Simulation summary

crystal  symmetry  case  method  remark  result  lab value
Ti2HgN2  P4mm  -  revPBE  -  average DOS within approximately ±0.2 eV of the Fermi level 0.513 states/eV per atom  -
tetragonal Y3Si6N11  P4bm  -  r²SCANh  -  calculated bandgap energy 4.24 eV  -
diamond (C)  -  -  PET-OMat-S (machine-learned potential)  -  volume 5.7 Å^3/atom  volume = 5.67 Å³/atom (323 K, diffraction)
orthorhombic BaSrHf2O6  Pmm2  3 GPa  r2SCAN  -  CBM effective mass 0.48 m_e  -
tetragonal HfCoNiSi2  I-4m2  -  MACE-MPA-0 (machine-learned potential)  -  energy per atom referenced to the P4/nmm atomic arrangement 11.88 meV/atom  -
cubic SnGe  F-43m  -  SCAN  doubtful  average DOS within approximately ±0.2 eV of the Fermi level 0.033 states/eV per atom  -
rhombohedral TiTaC2  R-3m  (0001) biaxial strain, ε = +0.5%  PBEsol  -  strain along the (0001) plane normal -0.322 %  -
BiSbTe3  -  sheet, biaxial in-plane strain ε = +1.5%  PBE+D3  -  calculated min. direct gap 1.010 eV  -
NaLuO2  I41/amd  +2.25% biaxial strain in the (001) plane  PET-OMat-S (machine-learned potential)  -  volume 13.2 Å^3/atom  -
trigonal In3GaN3As  P3m1  (11-20) biaxial strain, ε = +1%  PBE  -  E_strain 0.959 meV/atom; half-trace of the in-plane stress tensor (compression negative) 1.283 GPa  -
trigonal SnVMoSe6  P3m1  -  rev-vdW-DF2  -  calculated bandgap energy 0.00 eV  -
monoclinic Si5C4Ge  Cm  +0.5% axial strain in the [100] direction  PBE  -  volume 12.2 Å^3/atom  -
orthorhombic CsTiSSe  Pmm2  -  PBE  -  E_form -1.17 eV per atom  -
tetragonal Nb2Ti3N5  I4/mmm  -  MACE-MPA-0 (machine-learned potential)  -  Voigt–Reuss–Hill shear modulus 126.5 GPa; isotropic Young's modulus in the Voigt–Reuss–Hill (VRH) scheme 328.9 GPa; elastic stiffness coefficient c11 447.6 GPa; elastic stiffness coefficient c12 275.0 GPa; elastic stiffness coefficient c13 120.1 GPa; elastic stiffness coefficient c33 540.3 GPa  -
rhombohedral Ge5Se2Te3  R-3m  0.5 GPa  PET-OMat-S (machine-learned potential)  -  volume 25.0 Å^3/atom  -
trigonal MoSSe  P3m1  -  PBE+D3(BJ)  -  volume 18.5 Å^3/atom  -